Simulation summary

* delafossite CuRhO2: r²SCAN E_f -0.8 eV per atom
* hexagonal Sc3Hf3NiGa2 (space group P-62m, No. 189): PBE shear modulus 47 GPa, Young's modulus 120 GPa
* C14 Laves phase DyMg2 (space group P63/mmc): PBE shear modulus 22 GPa, Young's modulus 56 GPa
* cubic Y4In3Sn (space group Im-3m, No. 229): PBE cell volume per atom 27 Å^3/atom
* rhombohedral Ac2Pd7Au3 (space group R3m, No. 160), spin-restricted: r2SCAN+rVV10 theoretical density 13.05 g/cc, cohesive energy per atom 4.79 eV per atom, density of states at the Fermi energy 0.552 per eV per atom
* KMnF4 (space group P-1): r2SCAN+rVV10 (remark: the magnetic order is undecided) highest magnetic moment on any atom 3.19 Bohr magnetons, spontaneous magnetization 0.00 T, lowest energy among non-FM spin configurations, referenced to FM 0.0 meV per magnetic atom [experiment: KMnF4 (phase not stated): ordered moment 3.06 μB (for Mn, 1.6 K, neutron powder diffraction)]
* monoclinic KCuCoO3 (space group C2/c, No. 15): r²SCAN lowest energy among non-FM spin configurations, referenced to FM -23 meV per magnetic atom
* spinel calcium indium sulfide: HSE06 calculated Eg 2.8 eV [experiment: band gap 1.98 eV]
* monoclinic lithium triborate (space group P21, No. 4): PBE theoretical density 2.95 g/cc, decomposition energy (negative if stable) 174 meV per atom, cohesive energy per atom 6.24 eV per atom [experiment: LiB3O5 (Pna21): density 2.474 g/cm³ (single crystal)]
* S2Br2 (space group Aea2): HSE06 calculated Eg 3.3 eV
* KFeO3 (space group Fd-3m): r2SCAN+U E_f -1.2 eV per atom
* monoclinic SiHI2F (space group P21/m, No. 11): r2SCAN+D4 cell volume per atom 30 Å^3/atom
* tetragonal lithium tetrachlorozincate (space group I-42m, No. 121): r2SCAN+rVV10 cell volume per atom 22 Å^3/atom [experiment: Li2ZnCl4 (Fd-3m): volume 19.77 Å³/atom (diffraction)]
* cubic TiCoAuAl (space group F-43m, No. 216): r²SCAN highest magnetic moment on any atom 1.68 Bohr magnetons, spontaneous magnetization 0.00 T, absolute spin polarisation at the Fermi level 0.0 %, lowest energy among non-FM spin configurations, referenced to FM -47 meV per magnetic atom
* orthorhombic LiV2O5 (space group Cmcm, No. 63): r2SCAN+U E_f -2.4 eV per atom
* hexagonal Y3NiAl3Ge2 (space group P-62m, No. 189): PBE theoretical density 5.23 g/cc, decomposition energy (negative if stable) -23 meV per atom, cohesive energy per atom 4.66 eV per atom, density of states at the Fermi energy 0.50 per eV per atom